Computed values

SnGeSe2, sheet, +1% uniaxial strain along a shortest lattice vector by HSE (remark: doubtful: the k-points may have missed a band edge, or a crossing of bands) → calculated bandgap 1.61 eV
BiCl3 (bismuth chloride) [Pm-3m, No. 221], +2% (001) biaxial strain by GGA-PBE → calculated bandgap 1.29 eV
Mn6RuPdN2 (manganese ruthenium palladium nitride) [P4/mmm, No. 123], -0.75% (001) biaxial strain by GGA-PBEsol (remark: doubtful) → calculated bandgap 0.00 eV
AuNiIn intermetallic [P6_3/mmc, No. 194] by GGA-PBE → calculated bandgap 0.00 eV
TiVO4 [Imm2] by WC → calculated bandgap 0.00 eV
Au2ZnGeS4 [I-42m] by PBE0 → calculated bandgap 1.28 eV
ordered ZnSe0.25Te0.75 [Pm, No. 6] by HSE06@PBE → calculated bandgap 1.72 eV
In2SeS [P-6m2] by PBE0@PBE → calculated bandgap 1.74 eV
GaNbO4 (gallium niobium oxide) [P2_1/c, No. 14] by HSE06@PBE → calculated bandgap 3.88 eV
SnSe2 (tin selenide), two-dimensional (2D) nanosheet, +2.4% in-plane biaxial strain by GLLB-SC → calculated bandgap 1.70 eV
WMoO6 [Cmcm], Cmcm order with 100% unlike pairs by PBE0@PBE → calculated bandgap 2.31 eV
B20 MnSi, +1% (001) biaxial strain by GGA-PBE → calculated bandgap 0.00 eV; vs measured: unstrained MnSi (P213): band gap = 0 eV (a metal, no gap)
ZnMgSSe [Pmm2, No. 25] by PW91+U → calculated bandgap 2.12 eV
ZrHfO4 [Pmc21], on the lattice of ZrTiO4 by GGA-PBEsol → calculated bandgap 4.80 eV
TiTaNb2N4 (titanium tantalum niobium nitride) [P3m1, No. 156], +3% (0001) biaxial strain by DFT-LDA → calculated bandgap 0.00 eV
GaAl4P4Sb [Cm, No. 8], -4.5% (001) biaxial strain, out-of-plane dimension fixed by HSE06@PBE → calculated bandgap 0.80 eV
Tl2SnCl6 (thallium tin chloride) [Fm-3m, No. 225], +1.6% (110) biaxial strain by GGA-PBE → calculated bandgap 2.47 eV
CsHg4As3 [P4/mmm] by RPBE → calculated bandgap 0.00 eV
PbSnO3 (lead tin oxide) [Amm2, No. 38] by GW (G0W0 from PBE) → calculated bandgap 1.88 eV; vs measured: PbSnO3 (Fd-3m): band gap = 2.8 eV (powder, UV-vis diffuse reflectance)
Li2Co3NbO8 [R-3m] by GGA-PBEsol (remark: doubtful) → calculated bandgap 0.77 eV
rock salt AlSb [Fm-3m, No. 225] by RPBE → calculated bandgap 0.00 eV; vs measured: AlSb (F-43m): band gap = 1.6 eV (300 K)
CuAlTi2O6 (copper aluminum titanium oxide) [R3, No. 146], uniaxial [1-100] strain of -2% by PBE+rVV10L → calculated bandgap 0.95 eV
GaIn2BAs4 [I-4, No. 82] by PBE0@PBE → calculated bandgap 1.69 eV
Mg3GeO4 [Cm] by HSE06@PBE → calculated bandgap 2.99 eV